DFT results

According to PET-OMat-S (machine-learned potential), Ga2BP2As (space group I-4m2) (remark: without LO-TO splitting) has a highest phonon wavenumber at q = 0 (without LO–TO splitting) of 622 cm-1.
According to r2SCAN, CoPd₂RuGe₈ (space group C2) has a ⟨dNN⟩ (Ru site, 9-fold coordination) of 2.604 Å.
According to PBEsol, Co₃Ni (space group P6₃/mmc) (uniaxial strain ∥ [1-100]: -1.6%) has a magnetic moment per atom of 1.36 μB/atom.
At the r2SCAN+D3(BJ) level, Ga4Bi2SeS (space group I-4m2) shows a DOS within ~0.2 eV of EF of 0.284 states/eV per atom.
According to r2SCAN, Hf₂Zr₂C₃O (space group R-3m) (at p = 5 GPa) has a DOS within ~0.2 eV of EF of 0.283 states/eV per atom.
According to rev-vdW-DF2, GaBr₂ (space group C2/m) (at p = 6 GPa) has a photon energy at which the absorption coefficient reaches 10 μm⁻¹ of 2.848 eV, a spectral reflectance at 589 nm of 20.91 %, a n(589 nm) of 2.685, an extinction coefficient κ (λ = 589 nm) of 0.001, a n(193 nm) of 2.128 and an extinction coefficient κ (λ = 193 nm) of 1.392.
At the HISS level, C6H6N4O2 (space group P-1) (-1% biaxial strain in the (100) plane) shows a calculated band gap of 4.60 eV.
At the PBEsol level, Rb₂PbCd₂Se₄ (space group C2/m) (at p = 4 GPa) shows a photon energy at which the absorption coefficient reaches 10 μm⁻¹ of 2.490 eV, a spectral reflectance at 589 nm of 29.61 %, a n(589 nm) of 3.372, an extinction coefficient κ (λ = 589 nm) of 0.220, a n(193 nm) of 1.507 and an extinction coefficient κ (λ = 193 nm) of 2.049.
According to r2SCAN, HgCuO (space group P2₁/m) (in the InCuO lattice) has an average nearest-neighbor distance ⟨dNN⟩ of 2.051 Å and a mean distance between the Hg site and its first-shell neighbors of 2.738 Å.
At the rVV10 level, CS₂ (space group Pbcn) (at p = 2 GPa) shows a hole effective mass (harmonic mean over directions) of 0.787 m₀.
According to PBEsol, MgMn2Al5 (space group I4/mmm) has a formation energy of -0.10 eV atom⁻¹.
According to HSE06, TaIr2Al5 (space group I4/mmm) has a compression modulus of 175 GPa.
At the PET-OMAD-S (machine-learned potential) level, wurtzite-kesterite Ag₂ZnSiS₄ shows a V/N of 20.2 Å3/atom.
At the r2SCAN level, VMnFeMg (space group F-43m) (remark: doubtful) shows a DOS within ~0.2 eV of EF of 0.482 states/eV per atom, a Fermi velocity averaged over the Fermi surface of 4.237 10⁵ m/s, a spin polarization around the Fermi energy of 16.77 % and a largest local spin magnetic moment μ_spin of 3.587 Bohr magnetons.
According to EAM (force field), W₅Mo₇ (space group P2/m) ((001) biaxial strain, ε = -1%) has a V/N of 15.6 Å3/atom.
At the r2SCAN level, ScPd₈ (space group I4/mmm) shows a DOS within ~0.2 eV of EF of 0.999 states/eV per atom.
According to PBEsol, Cs₂MgGe (space group Cmcm) has a compression modulus of 12 GPa.
According to OFR2, HfNbMo2N4 (space group P-3m1) (P-3m1 order with 33% unlike pairs) has a DOS within ~0.4 eV of EF of 0.491 states/eV per atom.
At the PBEsol+DMFT level, CrPt₃As₂ (space group Ibam) (remark: not the ground state) shows a largest screened d-shell local moment in the paramagnetic phase of 2.424 Bohr magnetons and a largest instantaneous d-shell magnetic moment of 3.000 Bohr magnetons.
According to SevenNet-l3i5 (machine-learned potential), Cu₃CoPtNi (space group P4mm) has a C44 of 101.3 GPa, a Poisson's ratio νH in the Hill approximation of 0.365, a longitudinal wave speed cL in a polycrystal of 4.442 km s⁻¹, a S-wave velocity of the polycrystalline material of 2.049 km s⁻¹ and a Debye temperature (elastic) of 298.0 K.
According to PET-OMAD-S (machine-learned potential), Hf₄Pt₂In₅ (space group P2/m) has a V/N of 20.5 Å3/atom.
At the SevenNet-0 (machine-learned potential) level, Sc₂O₃ (space group R-3c) shows a formation energy of -3.57 eV atom⁻¹. In the lab, Sc2O3 (cubic, Ia-3) shows a formation enthalpy of -1908 kJ/mol (298 K).
At the PBEsol level, Sc₄WMn₅ (space group P4/mmm) shows a V/N of 15.0 Å3/atom.
According to HSE06, BN (space group P-6m2) has an electron effective mass m* of 0.75 m₀.
At the r2SCAN level, CaLa₃Pt₂Si₂ (space group P-1) shows a DOS within ~0.4 eV of EF of 0.658 states/eV per atom and a total-energy difference E − E(ordered Pm) of 2.473 meV/atom.
At the HSE12s level, MgSc₂Fe (space group P4/mmm) shows a V/N of 19.4 Å3/atom.
At the r2SCAN level, η-AuSn₄ (space group Ccce) (uniaxial strain ∥ [100]: +2.4%) shows a cell length a of 6.648 Å, a b lattice parameter of 11.85 Å, a c-axis length of 6.524 Å, a density of 8.685 g/cc, an average nearest-neighbor distance ⟨dNN⟩ of 2.897 Å and a minimum distance from Au to its nearest neighbors of 2.897 Å. In experiments on AuSn4 (Ccce), a = 6.547, b = 11.757, c = 6.496 Å (X-ray diffraction, on the paper's own axes). In experiments on unstrained AuSn4 (Aea2), the density is 8.931 g/cm³ (297.8 K, specific gravity of alloy at this composition).
At the PET-MAD-S 1.6 (machine-learned potential) level, TaRu₄Al₃ (space group Cmmm) shows a polycrystalline shear modulus in the Voigt-Reuss-Hill approximation of 115.3 GPa, an isotropic Young's modulus in the Voigt–Reuss–Hill (VRH) scheme of 291.0 GPa, a Poisson's ratio νH in the Hill approximation of 0.262, a longitudinal wave speed cL in a polycrystal of 6.001 km s⁻¹, a S-wave velocity of the polycrystalline material of 3.408 km s⁻¹ and a Debye temperature (elastic) of 468.9 K.
At the SevenNet-0 (machine-learned potential) level, Hg2Be3Se5 (space group R3m) (remark: without LO-TO splitting) shows a highest phonon wavenumber at q = 0 (without LO–TO splitting) of 526 cm-1.
According to PET-OMat-S (machine-learned potential), Nb₄ZnAlC₂ (space group P-6m2) has a compression modulus of 151 GPa.
According to MACE-MPA-0 (machine-learned potential), NaAl₂TaO₆ (space group R-3) has a V/N of 11.4 Å3/atom.
At the PBEsol level, CaPt3CuB (space group P6/mmm) (on the lattice of CaNi3CuB) shows an average nearest-neighbor distance ⟨dNN⟩ of 2.261 Å and a ⟨dNN⟩ (Pt site, 2-fold coordination) of 2.066 Å.